Calculated properties

When Pb4H6Cl10Si4 (P-1) (at 1.5 GPa) is calculated with PET-MAD-S 1.6+D3(BJ) (machine-learned potential), the mean atomic volume is 22.0 Å^3/atom.

When C (C2/m) (+1% uniaxial strain along [100]) is calculated with SCC-DFTB (tight binding), the mean atomic volume is 6.1 Å^3/atom. In the lab, unstrained C (Fd-3m) shows a volume of 5.67 Å³/atom (303 K, diffraction).

We ran DFT (PBEsol) on Fe7Ni3 (C2/m) (+2% uniaxial strain along [001]) and found that its mean atomic volume is 10.9 Å^3/atom.

When Ca3Sc3Si2TaO14 (P321) is calculated with DFT (PBEsol), the mean atomic volume is 12.9 Å^3/atom.

We ran r2SCAN+D3(BJ) on C4H5N3Se (P-1) (at 3 GPa) and found that its mean atomic volume is 9.3 Å^3/atom.

When YAl3N4 (R3m) is calculated with r2SCAN meta-GGA, the mean atomic volume is 12.1 Å^3/atom.

We ran MACE-MPA-0 (machine-learned potential) on Cu6TaVTe8 (P-4m2) and found that its mean atomic volume is 27.0 Å^3/atom.

When Zr3Pd4P4 (I-42m) is calculated with PET-MAD-S 1.6 (machine-learned potential), the mean atomic volume is 17.4 Å^3/atom.

When NaGaTe2 (P-4m2) is calculated with vdW-DF-C09, the mean atomic volume is 34.1 Å^3/atom.

We ran r2SCAN+rVV10 on In2Te2S3 (C2/m) and found that its mean atomic volume is 28.2 Å^3/atom.

When Bi2Al2Te3S3 (Pm) is calculated with HSE06+D3, the mean atomic volume is 26.8 Å^3/atom.

When Sr2Ca2Sb2Se (I4/mmm) is calculated with HSE06 hybrid DFT, the mean atomic volume is 34.9 Å^3/atom.